compound & symmetry & system & theory & result & experiment \\
\hline
Li2Be2O3 & C2/m & - & PBEsol, harmonic & minimum PBEsol ω$_{opt}$ at Γ (< 0 if imaginary) 217 cm-1; ω$_{max}$(Γ) (PBEsol, no NAC) 889 cm-1; lowest cell-doubling zone-boundary phonon frequency from PBEsol (imaginary frequencies given as negative) 74 cm-1; largest imaginary phonon frequency from PBEsol (shown as negative, 0 if none) 0 cm-1; highest phonon frequency calculated with PBEsol 1043 cm-1; mean vibrational frequency calculated with the PBEsol functional 511 cm-1 & - \\
CuNi3O4 & Cmmm & - & PBEsol, harmonic & minimum PBEsol ω$_{opt}$ at Γ (< 0 if imaginary) 134 cm-1; ω$_{max}$(Γ) (PBEsol, no NAC) 475 cm-1; lowest cell-doubling zone-boundary phonon frequency from PBEsol (imaginary frequencies given as negative) 78 cm-1; largest imaginary phonon frequency from PBEsol (shown as negative, 0 if none) 0 cm-1; highest phonon frequency calculated with PBEsol 475 cm-1; mean vibrational frequency calculated with the PBEsol functional 269 cm-1 & - \\
Zr2SnB2 & P-6m2 & - & PBEsol, harmonic & minimum PBEsol ω$_{opt}$ at Γ (< 0 if imaginary) 87 cm-1; ω$_{max}$(Γ) (PBEsol, no NAC) 717 cm-1; lowest cell-doubling zone-boundary phonon frequency from PBEsol (imaginary frequencies given as negative) 66 cm-1; largest imaginary phonon frequency from PBEsol (shown as negative, 0 if none) 0 cm-1; highest phonon frequency calculated with PBEsol 719 cm-1; mean vibrational frequency calculated with the PBEsol functional 339 cm-1 & - \\
CdLi$_{2}$F$_{4}$ & C2/m, No. 12 & - & PBEsol, harmonic & minimum PBEsol ω$_{opt}$ at Γ (< 0 if imaginary) 67 cm-1; ω$_{max}$(Γ) (PBEsol, no NAC) 509 cm-1; lowest cell-doubling zone-boundary phonon frequency from PBEsol (imaginary frequencies given as negative) 41 cm-1; largest imaginary phonon frequency from PBEsol (shown as negative, 0 if none) 0 cm-1; highest phonon frequency calculated with PBEsol 598 cm-1; mean vibrational frequency calculated with the PBEsol functional 270 cm-1 & - \\
CrVO4-type VInO$_{4}$ & - & - & PBEsol, harmonic & minimum PBEsol ω$_{opt}$ at Γ (< 0 if imaginary) 102 cm-1; ω$_{max}$(Γ) (PBEsol, no NAC) 928 cm-1; lowest cell-doubling zone-boundary phonon frequency from PBEsol (imaginary frequencies given as negative) 63 cm-1; largest imaginary phonon frequency from PBEsol (shown as negative, 0 if none) 0 cm-1; highest phonon frequency calculated with PBEsol 991 cm-1; mean vibrational frequency calculated with the PBEsol functional 384 cm-1 & highest zone-centre phonon = 918 cm⁻¹ (Raman) \\
Li2AgSb & F-43m & element: Sb & PBEsol, harmonic & minimum PBEsol ω$_{opt}$ at Γ (< 0 if imaginary) 114 cm-1; ω$_{max}$(Γ) (PBEsol, no NAC) 312 cm-1; lowest cell-doubling zone-boundary phonon frequency from PBEsol (imaginary frequencies given as negative) -15 cm-1; largest imaginary phonon frequency from PBEsol (shown as negative, 0 if none) -15 cm-1; highest phonon frequency calculated with PBEsol 364 cm-1 & - \\
GaBAs2 & I-42d & - & harmonic phonons (PBEsol, with r2SCAN's Born charges) & minimum PBEsol ω$_{opt}$ at Γ (< 0 if imaginary) 101 cm-1; ω$_{max}$(Γ) (PBEsol, no NAC) 607 cm-1; lowest cell-doubling zone-boundary phonon frequency from PBEsol (imaginary frequencies given as negative) 83 cm-1; largest imaginary phonon frequency from PBEsol (shown as negative, 0 if none) 0 cm-1; highest PBEsol phonon frequency 612 cm-1; mean vibrational frequency calculated with the PBEsol functional 288 cm-1 & - \\
LiN$_{3}$ & P6/mmm, No. 191 & - & PBEsol, harmonic & minimum PBEsol ω$_{opt}$ at Γ (< 0 if imaginary) 32 cm-1; ω$_{max}$(Γ) (PBEsol, no NAC) 2117 cm-1; lowest cell-doubling zone-boundary phonon frequency from PBEsol (imaginary frequencies given as negative) -42 cm-1; largest imaginary phonon frequency from PBEsol (shown as negative, 0 if none) -42 cm-1; highest phonon frequency calculated with PBEsol 2117 cm-1 & LiN3 (C2/m): highest zone-centre phonon = 2092 cm⁻¹ (infrared-active asymmetric azide stretch) \\
LiRuGa2 & Fm-3m & element: Ru & PBEsol, harmonic & minimum PBEsol ω$_{opt}$ at Γ (< 0 if imaginary) 173 cm-1; ω$_{max}$(Γ) (PBEsol, no NAC) 405 cm-1; lowest cell-doubling zone-boundary phonon frequency from PBEsol (imaginary frequencies given as negative) 44 cm-1; largest imaginary phonon frequency from PBEsol (shown as negative, 0 if none) 0 cm-1; highest phonon frequency calculated with PBEsol 421 cm-1; mean vibrational frequency calculated with the PBEsol functional 206 cm-1 & - \\
cubic perovskite TaKO$_{3}$ & - & - & PBEsol, harmonic & minimum PBEsol ω$_{opt}$ at Γ (< 0 if imaginary) 56 cm-1; ω$_{max}$(Γ) (PBEsol, no NAC) 527 cm-1; lowest cell-doubling zone-boundary phonon frequency from PBEsol (imaginary frequencies given as negative) 52 cm-1; largest imaginary phonon frequency from PBEsol (shown as negative, 0 if none) 0 cm-1; highest phonon frequency calculated with PBEsol 916 cm-1; mean vibrational frequency calculated with the PBEsol functional 312 cm-1 & highest zone-centre phonon = 546 cm⁻¹ (single crystal, 300 K, hyper-Raman scattering) \\
SrIn2Ga2 & I4/mmm & element: Sr & PBEsol, harmonic & minimum PBEsol ω$_{opt}$ at Γ (< 0 if imaginary) 39 cm-1; ω$_{max}$(Γ) (PBEsol, no NAC) 233 cm-1; lowest cell-doubling zone-boundary phonon frequency from PBEsol (imaginary frequencies given as negative) 43 cm-1; largest imaginary phonon frequency from PBEsol (shown as negative, 0 if none) 0 cm-1; highest phonon frequency calculated with PBEsol 233 cm-1; mean vibrational frequency calculated with the PBEsol functional 108 cm-1 & - \\
Li2IrGe & F-43m & - & PBEsol, harmonic & minimum PBEsol ω$_{opt}$ at Γ (< 0 if imaginary) 176 cm-1; ω$_{max}$(Γ) (PBEsol, no NAC) 451 cm-1; lowest cell-doubling zone-boundary phonon frequency from PBEsol (imaginary frequencies given as negative) 62 cm-1; largest imaginary phonon frequency from PBEsol (shown as negative, 0 if none) 0 cm-1; highest phonon frequency calculated with PBEsol 460 cm-1; mean vibrational frequency calculated with the PBEsol functional 260 cm-1 & - \\